DFT-LDA predicts that the (100) surface of TiMoN (I-4m2) (6.4 Å film) has a D(E) averaged from about 0.2 eV below to about 0.2 eV above E<sub>F</sub> of 0.897 states/eV per atom.
GGA-PBE gives the (001) surface of EuS (Fm-3m) (5.7 Å film) (remark: doubtful) a D(E) averaged from about 0.2 eV below to about 0.2 eV above E<sub>F</sub> of 0.577 states/eV per atom and a spin polarization around the Fermi energy of 90.63 %.
DFT-LDA gives the (11-20) facet of CoPd (No. 166) (d<sub>slab</sub> = 8.0 Å) a D(E) averaged from about 0.2 eV below to about 0.2 eV above E<sub>F</sub> of 1.313 states/eV per atom, a spin polarization around the Fermi energy of -78.69 % and a largest local spin magnetic moment μ<sub>spin</sub> of 2.036 μB.
Experiment gives BaMn2P2 (I4/mmm) an ordered moment of 4.2 μB (ThCr2Si2-type tetragonal, powder, for Mn, neutron diffraction). GGA-PBE gives BaMn<sub>2</sub>P<sub>2</sub> (No. 139) a D(E) averaged from about 0.2 eV below to about 0.2 eV above E<sub>F</sub> of 0.625 states/eV per atom, a spin polarization around the Fermi energy of -37.82 % and a largest local spin magnetic moment μ<sub>spin</sub> of 1.574 μB.
r2SCAN meta-GGA predicts that TaVC2 (P4/mmm) has a D(E) averaged from about 0.2 eV below to about 0.2 eV above E<sub>F</sub> of 0.487 states/eV per atom and an average Fermi velocity of 5.376 10⁵ m/s.
r2SCAN meta-GGA predicts that the (100) facet of ordered Ga<sub>0.25</sub>Al<sub>0.75</sub> (No. 11) (d<sub>slab</sub> = 19.9 Å) has a D(E) averaged from about 0.2 eV below to about 0.2 eV above E<sub>F</sub> of 0.363 states/eV per atom.
GGA-PBEsol predicts that a (110) film of Fe3Al (about 8 Å thick, with Ru for the outermost Fe) has a D(E) averaged from about 0.2 eV below to about 0.2 eV above E<sub>F</sub> of 1.071 states/eV per atom, a spin polarization around the Fermi energy of -11.57 % and a largest local spin magnetic moment μ<sub>spin</sub> of 2.322 μB.
GGA-PBE gives the (110) facet of Heusler MnNi<sub>2</sub>Ge (No. 225) (d<sub>slab</sub> = 4.1 Å) a D(E) averaged from about 0.2 eV below to about 0.2 eV above E<sub>F</sub> of 0.689 states/eV per atom, a spin polarization around the Fermi energy of -8.54 % and a largest local spin magnetic moment μ<sub>spin</sub> of 3.792 μB.
AM05 gives the (111) facet of CaF2-type cobalt disilicide (d<sub>slab</sub> = 9.2 Å) a D(E) averaged from about 0.2 eV below to about 0.2 eV above E<sub>F</sub> of 0.655 states/eV per atom.
GGA-PBE predicts that ordered W<sub>0.25</sub>Mo<sub>0.75</sub> (No. 71) has a D(E) averaged from about 0.2 eV below to about 0.2 eV above E<sub>F</sub> of 0.557 states/eV per atom and an average Fermi velocity of 7.317 10⁵ m/s.
r²SCAN+rVV10 predicts that a sheet of HfZrSe3Te (Pm) (3 layers) (remark: doubtful) has a D(E) averaged from about 0.2 eV below to about 0.2 eV above E<sub>F</sub> of 0.069 states/eV per atom.
PW91 predicts that the (110) facet of CoAgCu (No. 107) (d<sub>slab</sub> = 7.4 Å) has a D(E) averaged from about 0.2 eV below to about 0.2 eV above E<sub>F</sub> of 0.807 states/eV per atom, a spin polarization around the Fermi energy of -67.93 % and a largest local spin magnetic moment μ<sub>spin</sub> of 1.823 μB.
RPBE gives the (001) facet of B1 lanthanum monotelluride (d<sub>slab</sub> = 9.7 Å) a D(E) averaged from about 0.2 eV below to about 0.2 eV above E<sub>F</sub> of 0.531 states/eV per atom.
r2SCAN meta-GGA gives the (0001) facet of Fe<sub>3</sub>Sn (No. 194) (d<sub>slab</sub> = 8.5 Å) a D(E) averaged from about 0.2 eV below to about 0.2 eV above E<sub>F</sub> of 0.807 states/eV per atom, a spin polarization around the Fermi energy of -58.53 % and a largest local spin magnetic moment μ<sub>spin</sub> of 2.812 μB.
r²SCAN+D3(BJ)-ATM gives the (001) facet of B1 hafnium mononitride (d<sub>slab</sub> = 9.1 Å) a D(E) averaged from about 0.2 eV below to about 0.2 eV above E<sub>F</sub> of 0.477 states/eV per atom.
DFT-LDA gives the (11-20) facet of NiCuIn (No. 156) (d<sub>slab</sub> = 6.3 Å) a D(E) averaged from about 0.2 eV below to about 0.2 eV above E<sub>F</sub> of 0.526 states/eV per atom.
r2SCAN meta-GGA gives ordered Hf<sub>0.5</sub>Zr<sub>0.5</sub>N (No. 12) a D(E) averaged from about 0.2 eV below to about 0.2 eV above E<sub>F</sub> of 0.246 states/eV per atom.
revPBE predicts that Fe<sub>2</sub>CoPd (No. 123) has a D(E) averaged from about 0.2 eV below to about 0.2 eV above E<sub>F</sub> of 0.695 states/eV per atom, an average Fermi velocity of 3.486 10⁵ m/s, a spin polarization around the Fermi energy of -59.71 % and a largest local spin magnetic moment μ<sub>spin</sub> of 2.861 μB.
GGA-PBE gives the (110) facet of wilkmanite (trinickel tetraselenide) (No. 12) (d<sub>slab</sub> = 3.5 Å) (remark: doubtful) a D(E) averaged from about 0.2 eV below to about 0.2 eV above E<sub>F</sub> of 0.629 states/eV per atom.
PW91 predicts that the (010) facet of ordered NiGe<sub>0.5</sub>Si<sub>0.5</sub> (No. 11) (d<sub>slab</sub> = 6.8 Å) has a D(E) averaged from about 0.2 eV below to about 0.2 eV above E<sub>F</sub> of 0.441 states/eV per atom.
r2SCAN meta-GGA gives the (010) facet of Ag<sub>2</sub>CuSn (No. 6) (d<sub>slab</sub> = 6.9 Å) (remark: doubtful) a D(E) averaged from about 0.2 eV below to about 0.2 eV above E<sub>F</sub> of 0.324 states/eV per atom.
PBE+rVV10L gives the (100) facet of RuCuAl<sub>4</sub> (No. 129) (d<sub>slab</sub> = 4.1 Å) a D(E) averaged from about 0.2 eV below to about 0.2 eV above E<sub>F</sub> of 0.606 states/eV per atom.
GGA-PBE gives the (10-11) facet of Ni<sub>2</sub>Cu<sub>3</sub> (No. 166) (d<sub>slab</sub> = 6.4 Å) a D(E) averaged from about 0.2 eV below to about 0.2 eV above E<sub>F</sub> of 1.000 states/eV per atom.
GGA-PBE predicts that CeFeCoGe<sub>2</sub> (No. 119) has a D(E) averaged from about 0.2 eV below to about 0.2 eV above E<sub>F</sub> of 1.036 states/eV per atom.